DFT results

Compound & Symmetry & Case & Theory & Remark & Result & experiment \\
\hline
trigonal ordered PbHg2S0.5Se2.5 & P3m1 & - & TPSSh & doubtful & theoretical minimum vertical band gap 0.543 eV; median of the energy distribution of optical transitions 4.009 eV & - \\
trigonal BaBiAsO6 & P312 & - & HSE06 & - & theoretical minimum vertical band gap 3.384 eV & - \\
triclinic C12H10Cl2ZnN2O4 & P-1 & fixed C12H10Cl2HgN2O4 cell & vdW-DF-cx & - & theoretical minimum vertical band gap 2.509 eV & - \\
tetragonal mercury tungsten nitride (Hg3WN4) & I-42m & - & HSE06 & - & theoretical minimum vertical band gap 1.538 eV & - \\
rhombohedral CdCN2 & R-3m & (0001)-plane biaxial strain: -2.4% & ωB97X & - & theoretical minimum vertical band gap 8.539 eV & - \\
rhombohedral PbSrPBr & R3m & fixed BaSrPBr cell & rev-vdW-DF2 & - & theoretical minimum vertical band gap 1.342 eV & - \\
rhombohedral BaGa2B2O7 & R32 & - & SCAN0 & - & theoretical minimum vertical band gap 6.773 eV & - \\
cubic ordered Mg0.25Zn0.75Se & P-43m & - & GW (G0W0 from HSE06) & - & theoretical minimum vertical band gap 3.178 eV & - \\
trigonal Zr2TiS4Se2 & P3m1 & uniaxial strain ε = +3% along [11-20] & HSE06+D3 & - & theoretical minimum vertical band gap 0.689 eV; elastic strain energy 7.267 meV per atom; σ_uniaxial (tensile > 0) 3.401 GPa & - \\
rhombohedral tin bismuth lead oxide (SnBi2PbO6) & R3 & fixed FeBi2PbO6 cell & evGW0@r2SCAN & - & theoretical minimum vertical band gap 2.988 eV & - \\
Bi2Se2Te & R3m & +3% biaxial strain in the (0001) plane, other dimensions held & rev-vdW-DF2 & - & theoretical minimum vertical band gap 0.278 eV & unstrained Bi2Se2Te (alloy, R-3m): band gap 0.25 eV (ARPES at 10-80 K) \\
LaTaO4 & Cmc21 & - & r2SCAN+rVV10 & - & theoretical minimum vertical band gap 3.929 eV & - \\
Sr8SnPbO12 & R-3 & -1% uniaxial strain along [11-20] & PBEsol & - & theoretical minimum vertical band gap 2.497 eV & - \\
monoclinic ordered CaBiO2I0.25Br0.75 & Cm & (010)-plane biaxial strain: -0.5% & HSE06 & - & theoretical minimum vertical band gap 4.402 eV & - \\
triclinic ordered PtTeSe1.5S2.5 & P1 & - & optB88-vdW & - & theoretical minimum vertical band gap 0.388 eV & - \\
sinoite (Si2N2O) & - & - & TASK & - & theoretical minimum vertical band gap 7.411 eV & - \\
KTlI2 & R-3m & - & HSE06 & - & theoretical minimum vertical band gap 3.826 eV; modulus of rigidity (Hill average) 5.89 GPa; E_VRH 15.27 GPa; elastic stiffness coefficient c11 19.81 GPa; elastic stiffness coefficient c12 7.14 GPa; elastic stiffness coefficient c13 10.31 GPa & - \\
orthorhombic ordered ScTa0.5Nb0.5O4 & Pnc2 & P = 12 GPa & PBEsol & - & theoretical minimum vertical band gap 3.185 eV & - \\
orthorhombic Rb4F3Br & Pmmm & fixed Cs4F3Br cell & HSE06 & - & theoretical minimum vertical band gap 5.328 eV & - \\
Sn4ZrS10 & P-3m1 & - & PBE0-1/3 & - & theoretical minimum vertical band gap 3.537 eV & - \\
trigonal strontium tin telluride (SrSn2Te3) & P-3m1 & - & r2SCAN+rVV10 & - & theoretical minimum vertical band gap 0.844 eV & - \\
defect chalcopyrite CdAl2Te4 & I-4 & - & r2SCAN & - & theoretical minimum vertical band gap 2.183 eV & - \\
Y2ScAlO6 & C2/m & - & evGW@r2SCAN & - & theoretical minimum vertical band gap 6.821 eV & - \\
hexagonal lead sulfide (PbS) & P63mc & fixed PbSe cell & HSE06 & - & theoretical minimum vertical band gap 0.914 eV & unstrained PbS (rocksalt, Fm-3m): smallest direct gap 0.41 eV (300 K, direct) \\
Zn2Si2P3Sb & C2 & on the lattice of Zn2Si2As3Sb & HSE06 & - & theoretical minimum vertical band gap 1.605 eV; hole effective mass (harmonic mean over directions) 0.228 m_0 & - \\
Ba2SnZr3O9 & P4/mmm & on the lattice of Pb2SnZr3O9 & LAK & - & theoretical minimum vertical band gap 3.763 eV & - \\
monoclinic Sn6H18F2N2Pd & C2/m & P = 3 GPa & MN15 & - & theoretical minimum vertical band gap 5.051 eV & - \\
monoclinic Cu3PSSe3 & Cm & - & MN15 & doubtful & theoretical minimum vertical band gap 3.555 eV & - \\
orthorhombic ordered NaIn0.5Ga0.5S2 & Amm2 & - & sX-LDA & - & theoretical minimum vertical band gap 2.064 eV & - \\
C2H4N4 & P21/c & at 0.5 GPa & LDA & - & theoretical minimum vertical band gap 4.676 eV & - \\
Mo3S3SeTe2 & Cm & - & TM & - & theoretical minimum vertical band gap 0.858 eV & - \\
Ca3P2 & P63/mmc & - & evGW@r2SCAN & - & theoretical minimum vertical band gap 3.359 eV; median of the energy distribution of optical transitions 6.048 eV & - \\